Calculated properties

When a sheet of WReS4 is calculated with GGA-PBE, the work function is 4.34 eV. Experiment gives W (Im-3m) a volume of 15.85 Å³/atom (diffraction). We ran GGA-PBEsol on bcc W and found that its atomic volume is 15.5 A^3/atom. When Lu4Ag2LiCuS8 (Cm) (-2.25% biaxial strain in the (001) plane) is calculated with r²SCAN, the calculated bandgap is 2.17 eV. When V7CrAs2P4 (Cmcm) is calculated with GGA-PBE, the atomic volume is 13.7 A^3/atom. When Sc3In2AlN6 (P3m1) is calculated with AM05 (remark: doubtful: it includes the strain energy of another functional's geometry), the enthalpy of formation is -1.18 eV per atom. When orthorhombic SiSn (Pmma, No. 51) is calculated with LDA, the atomic volume is 26.4 A^3/atom. We ran GGA-PBEsol on monoclinic Mn2STe (Pm, No. 6) and found that its longest Mn–neighbour distance in the first coordination sphere is 2.318 Å. When Ge4TeSe3 (R3m) is calculated with PET-OMAD-S (machine-learned potential), the atomic volume is 23.5 A^3/atom.